1. ψ-In₂Au₃, -1% biaxial strain in the (0001) plane: MACE-MPA-0 (machine-learned potential) average volume per atom 21.9 Å3/atom
2. InGaP2 (space group P-4m2): WC (remark: doubtful: it includes the strain energy of another functional's geometry) enthalpy of formation -0.28 eV atom⁻¹
3. Cd3ZnTe4 (space group Cm), -1.5% biaxial strain in the (001) plane: DFT (LDA) average volume per atom 31.6 Å3/atom
4. CrAlCSi (space group #160), at 6 GPa: PW91 magnetic moment per atom 0.13 μB per atom
5. SbBAs2 (space group P-3m1): rev-vdW-DF2 mass per unit volume 5.997 g cm⁻³, mean nearest-neighbour distance 2.322 Å, lattice parameter a 3.594 Å, length of lattice vector c 13.99 Å, average As-site bond length (3 nearest neighbors) 2.438 Å
6. WGeSi (space group #12), +2.4% biaxial strain in the (010) plane: PET-OMAD-S (machine-learned potential) ΔE vs. the undeformed cell 20.82 meV per atom, mean biaxial stress (tension positive) 9.392 GPa
7. HfS₂ (space group #122): revPBE (remark: doubtful: it includes the strain energy of another functional's geometry) energy difference ΔE with respect to the octahedral 1T phase 280.5 meV per atom
8. Cs2NaFeF6 (space group Fm-3m): DFT (LDA) Voigt–Reuss–Hill shear modulus 26.76 GPa, Young's modulus E in the Hill approximation 68.90 GPa, single-crystal elastic constant C11 85.43 GPa, single-crystal elastic constant C12 38.33 GPa, single-crystal elastic constant C44 29.14 GPa, largest local spin magnetic moment μ_spin 4.093 Bohr magnetons
9. Fe₁₂LaSi₆ (space group #166): DFT-PBE enthalpy of formation -0.25 eV atom⁻¹
10. Ir₂La₃ (space group #148): BLYP mean density of states in a window of roughly ±0.4 eV centred on EF 0.846 states/eV per atom
11. WMo2 (space group Fmmm): DFT-PBEsol average volume per atom 15.5 Å3/atom
12. ordered MgS₀.₈Te₀.₂ (space group #160): PET-MAD-S 1.6 (machine-learned potential) (remark: without LO-TO splitting) maximum zone-center phonon frequency (no LO-TO splitting) 406 cm^-1
13. ordered Sn₀.₅Si₀.₅HfO₄ (space group #71): MACE-MPA-0 (machine-learned potential) average volume per atom 11.4 Å3/atom
14. SnZnLu₆C₂ (space group #123): PET-MAD-S 1.6 (machine-learned potential) K0 97 GPa
15. BN (space group P-6m2), +3% biaxial strain in the (0001) plane, other dimensions held: GW (G₀W₀@PBE) calculated VBM–CBM gap 5.55 eV [measured: unstrained BN (P-6m2): optical gap = 6.04 eV (deep-UV cryogenic micro-photoluminescence of the exciton)]
16. Ta₂YLaO₈ (space group #5), +1.5% biaxial strain in the (001) plane: DFT-PBE longest O bond length in the first coordination shell 1.936 Å, perpendicular strain ε⊥ along the (001) normal -1.330 %
17. GaAlSb2 (space group F-43m): PET-OMAD-S (machine-learned potential) K0 48 GPa
18. AlOCl (space group #59): PBE+D3(BJ) longest O bond length in the first coordination shell 1.994 Å
19. Sn₃TiTe₈ (space group #166): vdW-DF-cx (remark: doubtful: it includes the strain energy of another functional's geometry) enthalpy of formation -0.22 eV atom⁻¹
20. AlBNP (space group #156), +2% biaxial strain in the (0001) plane, other dimensions held: DFT (LDA) ΔE vs. the undeformed cell 12.39 meV per atom, mean biaxial stress (tension positive) 8.504 GPa
21. hcp Tm, -1.5% biaxial strain in the (0001) plane: DFT (LDA) magnetic moment per atom 1.13 μB per atom [measured: unstrained Tm (P63/mmc): saturation moment per atom = 7.14 μB (extrapolated to 0 K)]
22. ordered Sn₀.₅Si₀.₅O₂ (space group #216), on the lattice of GeSiO4: DFT-PBEsol (remark: doubtful) directionally averaged hole effective mass (harmonic mean) 3.390 mₑ
23. InGaAlN3 (space group Cm), -1% biaxial strain in the (001) plane: DFT-PBEsol longest Ga bond length in the first coordination shell 1.984 Å, perpendicular strain ε⊥ along the (001) normal 0.806 %
24. Mo₂WNbGe₈ (space group #47): AM05 average volume per atom 15.2 Å3/atom
25. beta-GaS (space group #194): PBE+D3(BJ) Voigt–Reuss–Hill shear modulus 21.53 GPa, Young's modulus E in the Hill approximation 53.73 GPa, energy relative to the R3̄m phase -4.52 meV per atom, Poisson's ratio νH in the Hill approximation 0.248
26. Fe₈NbHf₃ (space group #156), spins ferromagnetic: DFT-PBE lattice parameter a 4.919 Å, length of lattice vector c 8.004 Å, mass per unit volume 10.64 g cm⁻³, mean nearest-neighbour distance 2.580 Å
27. ordered GeS₀.₂₅Se₀.₇₅ (space group #6), -2.4% biaxial strain in the (001) plane, other dimensions held: rev-vdW-DF2 directionally averaged hole effective mass (harmonic mean) 0.275 mₑ, ΔE vs. the undeformed cell 9.357 meV per atom, mean biaxial stress (tension positive) -2.803 GPa
28. ReMoW₂Se₈ (space group #156), at 8 GPa: DFT-PBE calculated VBM–CBM gap 0.00 eV
29. D023-Ga₃Zr: PET-OMAD-S (machine-learned potential) enthalpy of formation -0.55 eV atom⁻¹
30. Rh₃Re (space group #194): DFT-PBEsol (remark: doubtful: it includes the strain energy of another functional's geometry) enthalpy of formation -0.08 eV atom⁻¹
31. Rh₂CrO₄ (space group #227): DFT (LDA) (remark: doubtful) average volume per atom 10.4 Å3/atom
32. ordered TaSe₁.₅S₀.₅, sheet: DFT-PBE mean density of states in a window of roughly ±0.2 eV centred on EF 0.711 states/eV per atom